DFT results

DFT (PBEsol) run on SnGe₂O₆ (space group C2), tantalum-for-tin substitution, 1 of 4 replaced finished: substitution energy = -3.4 eV
DFT (PBEsol) run on GeSi₃O₈ (space group C2), neutral vacancy on the silicon sublattice (site 2 of 2), 24-atom supercell finished: net spin moment of the cell = 4 μB, largest spin moment on one atom = 0.762 μB
DFT (PBE) run on Al₃Ag(010) surface (space group C2/m), 4.4 Å thick film finished: density of states within about 0.2 eV of the Fermi level = 0.353 states/eV per atom
PBE+D3(BJ) run on BiCuSCl₂ (space group Cmcm), tin-for-bismuth substitution, x_Sn = 25% finished: calculated widest gap near the Fermi level = 1.087 eV, calculated gap between filled and empty levels = 0.000 eV [lab value: undoped BiCuSCl2 (Cmcm): band gap = 1.44 eV (polycrystal, optical transmission)]